Within optB88-vdW, C4H9N5 (space group C2/c) (-1% (001) biaxial strain) is found to have a V/N of 8 Å³/atom. Measurements on unstrained C4H9N5 (C2/c) find a volume of 8.69 Å³/atom (150 K, diffraction).

Within OFR2, AuSnSb (space group F-43m) is found to have a V/N of 25 Å³/atom.

Within optB86b-vdW, MgHfNi4 (space group F-43m) (-2.4% (001) biaxial strain) is found to have a V/N of 13 Å³/atom.

naldrettite (Pd2Sb) was studied in HSEsol, where its V/N equals 17 Å³/atom.

Within PBEsol, ScPd6Sb (space group P4/mmm) is found to have a V/N of 16 Å³/atom.

Li3NbS2Se2 (space group Cmm2) (+1.6% biaxial strain in the (100) plane) was studied in HSE06, where its V/N equals 30 Å³/atom.

CuAu-I ordered InGaAs2 was studied in r2SCAN, where its V/N equals 26 Å³/atom.

Mg2STe (space group R3m) was studied in PBEsol, where its V/N equals 28 Å³/atom.